Within G0W0 with spin-orbit coupling, Ca2PBr (space group R-3m) is found to have a theoretical band gap of 3.08 eV.

Within DD-r²SCANH with spin-orbit coupling, Cs2SnF4 (space group Fmm2) is found to have a theoretical band gap of 6.38 eV.

Within an optimally tuned hybrid with spin-orbit coupling, Ag2InAlTe4 (space group I-4) is found to have a theoretical band gap of 1.60 eV.

Within r²SCAN, Pt2Cu2Al (space group I4/mmm) is found to have a theoretical band gap of 0.00 eV.

Within evGW0, ZnGa2SiN4 (space group I-42m) is found to have a theoretical band gap of 4.46 eV.

Within HSE, AuCl (space group I41/amd) is found to have a theoretical band gap of 2.14 eV.

Within r²SCAN, Rb2SrGeO4 (space group P21/m) is found to have a theoretical band gap of 3.84 eV.

Within DD-r²SCANH with spin-orbit coupling, Cu4TiTe4 (space group I-42m) is found to have a theoretical band gap of 1.41 eV.

Within HSE, Rb2Ni3S4 (space group Fmmm) is found to have a theoretical band gap of 2.25 eV.

DyBiO3 (space group R3c) was studied in HSE (remark: 4f levels left out), where its theoretical band gap equals 4.27 eV.

Within HSE, BaCaH2I2 (space group P4mm) is found to have a theoretical band gap of 3.29 eV.

Within r²SCAN, ThPO (space group P-3m1) is found to have a theoretical band gap of 0.34 eV.

TiRu2Al2 (space group I4/mmm) was studied in r²SCAN, where its theoretical band gap equals 0.00 eV.

Be4TeO7 (space group F-43m) was studied in HSE, where its theoretical band gap equals 3.67 eV.

Within HSE, TlIO3 (space group R3m) is found to have a theoretical band gap of 3.67 eV.

β-Cu2HgI4 (space group I-42m) was studied in HSE, where its theoretical band gap equals 1.79 eV. Measurements on Cu2HgI4 (I-42m) find a band gap of 1.96 eV (film, optical measurement).